At the DFT-PBEsol level, ordered Cd0.5Hg0.5Te [#156] (-3% uniaxial strain along [11-20]) shows a strain energy of 3.828 meV atom⁻¹ and a uniaxial stress (tension positive) of -1.192 GPa.
At the DFT-PBEsol level, ordered Ge2.5Si1.5C [#160] (+1.5% biaxial strain in the (0001) plane) shows an a-axis length of 3.678 angstrom, a lattice parameter c of 45.25 angstrom, a ρ of 4.431 g/cm³, a mean nearest-neighbor separation of 2.167 angstrom, a shortest Si nearest-neighbour distance of 2.180 angstrom and a longest Si bond length in the first coordination shell of 2.398 angstrom.
According to SevenNet-l3i5 (machine-learned potential), Li2MnV3O8 [#160] (at 4 GPa) has a volume of 10.5 Å³/atom.
At the DFT-PBE level, GeY2S4 [#119] shows a calculated energy gap of 1.03 eV.
According to rev-vdW-DF2, FeNbTe4 [#6] (+3% biaxial strain in the (001) plane) has a longest Fe bond length in the first coordination shell of 3.199 angstrom.
At the r2SCAN+D3(BJ) level, Mg6ZnS7 [#166] (+2% uniaxial strain along [0001]) shows a calculated energy gap of 2.35 eV.
At the r2SCAN+D3(BJ) level, TaWSe4 [#164] (-0.5% biaxial strain in the (0001) plane) shows an a-axis length of 3.359 angstrom, a lattice parameter c of 26.00 angstrom, a ρ of 8.900 g/cm³, a mean nearest-neighbor separation of 2.557 angstrom, a shortest W nearest-neighbour distance of 2.542 angstrom and a longest W bond length in the first coordination shell of 2.542 angstrom. Measurements on unstrained W0.50Ta0.50Se2 (alloy, CdCl2 type, R-3m) find a density of 8.999 g/cm³ (powder, X-ray density).
According to PBE+D3(BJ), In5NP3As [#9] (Cc order with 42% unlike pairs) has a formation enthalpy of -0.09 eV/atom.
At the PBE+D3(BJ) level, K2Te3 [#62] shows a volume of 36.4 Å³/atom. Experimentally, K2Te3 (Pnma) has a volume of 38.32 Å³/atom (diffraction).
According to PET-OMat-S (machine-learned potential), FeSi-type RuGe (+1.5% biaxial strain in the (001) plane) has a volume of 14.8 Å³/atom.
According to PBE+D3(BJ), ordered W0.75Mo0.25S2 [#25] (-3.6% biaxial strain in the (010) plane) has a strain energy of 46.11 meV atom⁻¹ and a half-trace of the in-plane stress tensor (compression negative) of -12.32 GPa.
According to DFT (LDA), Mn2Sb [#129] (+2.25% shear strain between [001] and [110]) (remark: not the ground state) has a total magnetic moment per atom of 1.53 Bohr magnetons per atom. In experiments on unstrained Mn2Sb (tetragonal, P4/nmm), the saturation moment per atom is 0.627 μB.
At the DFT-PBE level, Cu2InAlSe4 [I-4] (+3% uniaxial strain along [100]) (remark: doubtful: it includes the strain energy of another functional's geometry) shows a strain energy of -0.494 meV atom⁻¹.
At the DFT-PBE level, α-Si3N4 (+3% biaxial strain in the (0001) plane) (remark: doubtful) shows a hole effective mass (harmonic mean over directions) of 1.281 m_e and a strain energy of 27.23 meV atom⁻¹.
At the GFN1-xTB (tight binding) level, Pb3Se2Te [#164] (-0.75% biaxial strain in the (0001) plane) shows a strain energy of 0.827 meV atom⁻¹ and a half-trace of the in-plane stress tensor (compression negative) of -0.640 GPa.
At the GFN1-xTB (tight binding) level, TaMo3S8 [#187] (remark: doubtful: it relaxed to a cell whose proportions differ from the given one's by over 8%) shows a volume of 17.6 Å³/atom.